{"formula": "Ga3AlAsSb3", "sg": "Pmm2", "xc": "PET-OMat-S (machine-learned potential)", "formation energy [eV per atom]": -0.19}
{"formula": "La2Al2Se", "sg": "R-3m", "xc": "rSCAN", "formation energy [eV per atom]": -1.26}
{"formula": "Sn2Ge3C", "sg": "Imm2", "xc": "r²SCAN", "lowest optical phonon at the zone centre (negative if imaginary) [cm⁻¹]": 49.75}
{"formula": "lutetium tantalate (LuTaO4)", "sg": "P2/c", "xc": "HSE06", "lattice constant a [Å]": 5.017, "lattice constant b [Å]": 5.678, "lattice constant c [Å]": 5.227, "density [g/cm³]": 9.389, "mean distance to the nearest neighbour [Å]": 1.967, "β of the conventional cell [°]": 94.04, "experimental value": "a = 5.237, b = 5.424, c = 5.058 Å (M'-type fergusonite, P2/a, ceramic, P2/a setting, powder XRD, on the paper's own axes); LuTaO4 (phase not stated): density = 9.75 g/cm³"}
{"formula": "delafossite copper aluminum oxide", "sg": "R-3m", "case": "under uniaxial strain of -0.8% in the [11-20] direction", "xc": "r²SCAN", "lowest optical phonon at the zone centre (negative if imaginary) [cm⁻¹]": 157.1, "mean electronic relative permittivity": 5.271, "long-wavelength refractive index (mean over directions)": 2.296, "experimental value": "unstrained CuAlO2 (R-3m): electronic permittivity = 3.6 (single crystal, along c, refractive index from interference fringes)"}
{"formula": "L12 trinickel silicide", "xc": "MACE-MPA-0 (machine-learned potential)", "remark": "without LO-TO splitting", "highest zone-center phonon frequency [cm⁻¹]": 300}
{"formula": "Te2Se", "sg": "P63mc", "case": "+3% uniaxial strain along [1-100], other dimensions held", "xc": "HSE06+D3", "mean distance to the nearest neighbour [Å]": 2.864, "shortest distance from Te to its first shell of neighbours [Å]": 2.810, "longest distance from Te to its first shell of neighbours [Å]": 2.999}
{"formula": "LaZn2Sb", "sg": "P4/mmm", "xc": "r²SCAN", "volume [Å³ per atom]": 23.9}
{"formula": "InGa3AsBi3", "sg": "Amm2", "case": "(001) in-plane biaxial strain of +0.5%", "xc": "PBEsol", "energy relative to the unstrained cell [meV/atom]": 0.297, "mean in-plane stress, positive in tension [GPa]": 0.300}
{"formula": "SnGe3", "sg": "R3m", "case": "+0.5% biaxial strain in the (0001) plane", "xc": "PBEsol+D3", "density of states within about 0.2 eV of the Fermi level [states/eV per atom]": 0.068}
{"formula": "CoNi2Fe3", "sg": "C2/m", "xc": "r²SCAN", "remark": "doubtful: it relaxed to a cell whose proportions differ from the given one's by over 8%", "density of states within about 0.4 eV of the Fermi level [states/eV per atom]": 0.750, "spin polarisation near the Fermi level [%]": -65.07, "shear modulus (Hill average) [GPa]": 62.31, "Young's modulus (Hill average) [GPa]": 167.8, "highest zone-centre vibration of the computed cell [cm⁻¹]": 291.3, "largest spin moment on one atom [μB]": 3.051}
{"formula": "Cs2CdHgSb2", "sg": "P-6m2", "xc": "HSE06", "computed band gap [eV]": 0.00}
{"formula": "Cd2GeSe4", "sg": "I-4", "xc": "HSE06", "computed band gap [eV]": 1.93}
{"formula": "K4SiGeP4", "sg": "I222", "xc": "PBEsol", "computed band gap [eV]": 0.98}
{"formula": "Cd5MgSe3Te3", "sg": "P3m1", "xc": "r²SCAN", "computed smallest direct gap [eV]": 0.753}
{"formula": "TiNbGe", "sg": "Pmm2", "xc": "r²SCAN", "volume [Å³ per atom]": 16.6}